Calculated properties

- AlGaAsSb in R3m, +1% biaxial strain in the (0001) plane: PBE+D3(BJ) strain energy 2.029 meV/atom, mean in-plane stress (negative in compression) 1.210 GPa
- MoWTa2S8 in Cm: PBE+D3(BJ) mean atomic volume 18.1 Å3/atom
- cubic VC, at 15 GPa: DFT-PBEsol mean atomic volume 8.4 Å3/atom [measured: VC (Fm-3m) at ambient pressure: volume = 9.14 Å³/atom (diffraction)]
- CuS in P42/mmc: PET-MAD-S 1.6 (machine-learned potential) mean atomic volume 17.7 Å3/atom [measured: CuS (P63/mmc): volume = 16.96 Å³/atom (295 K, diffraction)]
- TaMoC2 in P4/mmm: DFT-PBEsol mean atomic volume 10.6 Å3/atom
- InAl4N5 in R-3m: MACE-MPA-0 (machine-learned potential) (remark: without LO-TO splitting) highest Γ-point phonon frequency 754 1/cm
- Zr3HfSe8 in P-3m1, +0.5% biaxial strain in the (0001) plane: PBE+D3(BJ) strain energy 0.479 meV/atom, mean in-plane stress (negative in compression) 0.665 GPa
- InYAs2N4 in Pmm2, on the lattice of InYAl2N4: DFT-PBE average nearest-neighbor distance 2.027 Å, average As-site bond length (3 nearest neighbors) 2.006 Å
- open-framework Si (Si24) in Cmcm: GFN1-xTB (tight binding) computed minimum direct band gap 0.541 eV [measured: smallest direct gap = 1.51 eV (single crystal, optical absorption)]
- AlZnLiF6 in P312: DFT (LDA) hole effective mass m_h* harmonically averaged over directions 1.953 mₑ
- Pb3C2Ge in Pm: PET-OMat-S (machine-learned potential) bulk elastic modulus 57 GPa
- SnMoS4 in Cmmm: DFT-PBE (remark: doubtful: it includes the strain energy of another functional's geometry) formation energy from the elements -0.27 eV/atom